Simulation summary

Calculations on the (11-20) facet of Zn2MgSrGe2 (P-3m1) (slab thickness = 4.3 Å) with GGA-PBEsol yield a calculated bandgap of 0.00 eV.

With HSE, we obtain for the (11-20) surface of BaSrAu4 (P6/mmm) (9.5 Å film) a calculated bandgap of 0.00 eV.

With r²SCAN, we obtain for Pd2PtGe4 (R-3m) a calculated bandgap of 0.00 eV.

With PBE0, we obtain for Ge6TeSe3S2 (P1) a calculated bandgap of 1.01 eV.

Calculations on SrCo2N2 (I4/mcm) with HISS yield a calculated bandgap of 0.00 eV.

With HSE12, we obtain for the (1 0 0) facet of GaBaLiP2 (C2/m) (slab thickness = 5.4 Å) a calculated bandgap of 1.74 eV.

Calculations on the (0 0 1) facet of InCuAu3 (P2_1/c) (slab thickness = 16.6 Å) with r²SCAN+SOC yield a calculated bandgap of 0.00 eV.

With HSE, we obtain for the (11-20) surface of Ni5Cu (P-6m2) (7.4 Å film) a calculated bandgap of 0.00 eV.

With HSE, we obtain for GaInAs2 (Amm2) a calculated bandgap of 0.00 eV. Experimentally, Ga0.5In0.5As (alloy, F-43m) has a band gap of 0.72 eV (polycrystal, 300 K, direct, n = 5e16 to 2.5e18 cm-3, photoconductivity).

Calculations on Zn5Ag4Pd (P4/mmm) with r²SCAN yield a calculated bandgap of 0.00 eV.

With vdW-DF-C09, we obtain for the (1 1 0) facet of NiCoFe3 (P4mm) (slab thickness = 5.2 Å) a calculated bandgap of 0.00 eV.

With HISS, we obtain for VCo2SiGe (Cmcm) a calculated bandgap of 0.00 eV.

With GGA-PBEsol, we obtain for the (1 1 0) facet of CoRb2O3 (Cmce) (slab thickness = 7.8 Å) (remark: not the ground state) a calculated bandgap of 0.33 eV.

With HSE, we obtain for NiSrF4 (Cmc2_1) (remark: not the ground state) a calculated bandgap of 5.69 eV.

Calculations on the (1 0 1) facet of Cu4Ta5Ge4 (I4/m) (slab thickness = 6.9 Å) with HSE yield a calculated bandgap of 0.00 eV.

Calculations on the (11-20) facet of Ga2In3P4Sb (R3m) (slab thickness = 4.1 Å) with PBEsol+D3 yield a calculated bandgap of 1.71 eV.

Calculations on the (1 1 0) facet of TiCrCN (P4mm) (slab thickness = 10.4 Å) with HSE yield a calculated bandgap of 0.00 eV.

With DFT-LDA, we obtain for Au8TaZr (Cmmm) a calculated bandgap of 0.00 eV.

Calculations on the (010) surface of Ge2SeTe (Cm) (8.1 Å film) with vdW-DF3-opt2 yield a calculated bandgap of 0.78 eV.

With GGA-PBEsol, we obtain for GaNi2Sc4Ge4 (C2/m) a calculated bandgap of 0.00 eV.

With HSE, we obtain for the (11-20) surface of Mg4Rh2SnGe (P-6m2) (11.0 Å film) a calculated bandgap of 0.00 eV.

Calculations on the (1 0 1) facet of CuHfGe2 (P4/nmm) (slab thickness = 10.4 Å) with DFT-LDA yield a calculated bandgap of 0.00 eV. As measured, bulk CuHfGe2 (P4/nmm) has a band gap of 0 eV (a metal, no gap).

Calculations on RuSr2H6 (Fm-3m) with r²SCANh yield a calculated bandgap of 3.40 eV.

With rVV10, we obtain for the (0 0 1) facet of Zr2Si (I4/mmm) (slab thickness = 7.6 Å) a calculated bandgap of 0.00 eV. Experiment gives bulk Zr2Si (tetragonal, I4/mcm) a band gap of 0 eV (metallic, no gap).

Calculations on the (1 0 1) facet of Ni2SrSi2 (I4/mmm) (slab thickness = 3.7 Å) with HSE yield a calculated bandgap of 0.00 eV.

Calculations on a (0001) film of TaAlSi (about 11 Å thick) with HSE yield a calculated bandgap of 0.00 eV.

With HSE12s, we obtain for a slab cut parallel to the (110) plane of Al5Cu2Ni2Ru (thickness: approx. 8 Å, indexing: ordered cell, substitution: In for outermost Al) a calculated bandgap of 0.00 eV.

With HSE, we obtain for the (100) surface of KFeAgF6 (C2) (8.8 Å film) a calculated bandgap of 2.30 eV.

Calculations on Zr2Lu2O7 (C2/m) with r²SCAN yield a calculated bandgap of 4.64 eV.

With HISS+SOC, we obtain for the (11-20) facet of ZnCaSbH (R-3m) (slab thickness = 8.6 Å) a calculated bandgap of 1.97 eV.

Calculations on the (11-20) facet of AlGa3As3Sb (R3m) (slab thickness = 8.2 Å) with HSEsol yield a calculated bandgap of 1.44 eV.

With HISS, we obtain for the (1 0 0) facet of LaBaNO (Pca2_1) (slab thickness = 7.4 Å) a calculated bandgap of 1.68 eV.